Crystal; Symmetry; System; expt.; Method; Remark; Result
triclinic Bi3InTa4O16; P1; -; -; HSE06; -; "calculated Eg^dir 4.33 eV; density 9.05 g cm⁻³; energy above the lowest-energy combination of other phases 33 meV atom⁻¹"
orthorhombic Gd6Si3B; Amm2; (010) facet; -; r2SCAN; -; work function φ 3.02 eV
rhombohedral Mg4Zr3N7; R3; -; -; phonons alone in r2SCAN, at 300 K; -; mean free path of conduction electrons at room temperature with the r2SCAN meta-GGA 5.8 nm
CuHg2GaTe4; I-42m; (101) surface; -; r2SCAN+rVV10; -; surface energy per unit area 0.39 J m-2
Na4Pt2O; I4/mmm; (101) surface; -; r2SCAN; -; surface energy per unit area 0.53 J m-2
SrLaZrTaO4N2; Pc; -; -; HSE06; -; low-frequency dielectric constant 61.7
monoclinic ZnAl2SnN4; Pc; -; -; r2SCAN; -; "shear modulus 99 GPa; Young's modulus 251 GPa"
cubic LiSbSe2; Fd-3m; -; -; r2SCAN; without LO-TO splitting; ω_max(Γ) 239 cm-1
anti-bixbyite magnesium nitride; -; -; band gap = 2.8 eV; HSE06; -; calculated E_gap 2.75 eV
trigonal LiAl2O4H; P-3m1; -; -; r2SCAN; -; E_form -2.71 eV atom⁻¹
tetragonal ZrGe2O6; P42/mnm; -; -; DD-r2SCANH with spin-orbit coupling; -; energy by which the lowest direct gap exceeds the band gap with the DD-r2SCANH functional 0.00 eV
rhombohedral SrIn2SnO6; R3; (01-12) facet; -; r2SCAN; -; surface energy per unit area 1.20 J m-2